Simulation summary

alpha-Ta₂C | r2SCAN | volume: 13.8 Å³/atom; vs experiment: volume 13.77 Å³/atom (293 K, diffraction)
TaHfC2 (P4/mmm) | PBEsol | (ρλ)_avg over directions: 9.770 10⁻¹⁶ Ω m² | product of resistivity and electron mean free path in the ab plane: 10.19 10⁻¹⁶ Ω m² | bulk resistivity × MFP, c direction: 9.021 10⁻¹⁶ Ω m² | polycrystalline Poisson's ratio ν (Hill average): 0.208 | vL (polycrystal): 6.496 km/s | transverse sound velocity vt of the polycrystalline aggregate: 3.945 km/s
ordered Cs₀.₇₅Rb₀.₂₅F (Pm3̄m) | PBE | volume: 28.1 Å³/atom
TaWMoRu (F4̄3m) | PBEsol | ΘD (elastic): 379.9 K
CsCl-type YZn | PBEsol | electron-phonon resistivity at 300 K: 64.7 uOhm cm; vs experiment: resistivity 30 μΩ cm (β' (ordered beta-brass type), single crystal, 298 K, approximate value)
RhPtIr₂ (P4/mmm) | PET-OMat-S (machine-learned potential) (remark: without LO-TO splitting) | highest Γ-point phonon frequency: 189 1/cm
LuAsO₄ (I4₁/amd) | LDA | me*: 0.42 mₑ
HfSc₃N₄ (Pm3̄m) | PBEsol | volume: 11.2 Å³/atom
TiAl₃ (P4/mmm) | LAK (remark: doubtful: it includes the strain energy of another functional's geometry) | enthalpy of formation: -0.17 eV per atom; vs experiment: TiAl3 (I4/mmm): formation enthalpy -147.7 kJ/mol (298 K, direct reaction calorimetry)
cubic Rb₂Te, -3% [001] uniaxial strain | GW (G0W0@LDA) | computed band gap: 3.20 eV; vs experiment: unstrained Rb2Te (phase not stated): band gap 3.3 eV
HfSiC₂ (R3m), +1% [0001] uniaxial strain | r2SCAN (remark: doubtful) | me*: 0.63 mₑ
Ti₂VCN₂ (I4/mmm) | r2SCAN | volume: 9.3 Å³/atom
wurtzite AlN, -1.5% [112̄0] uniaxial strain | PBE+D2 | computed band gap: 4.26 eV; vs experiment: unstrained AlN (wurtzite, P63mc): band gap 6.2 eV (298 K)
WC-type HfS | optB88-vdW | density of states within about 0.2 eV of the Fermi energy: 0.067 states/eV per atom
AlHfC₂ (P6̄m2) | PBEsol | ρ: 7.257 g/cm^3 | average nearest-neighbour interatomic distance: 2.139 Å | a: 3.705 Å | cell parameter along the c axis: 4.417 Å | ⟨dNN⟩ (Hf site, 4-fold coordination): 2.156 Å
rock-salt SrSe (Fm-3m) | PBE | me*: 0.40 mₑ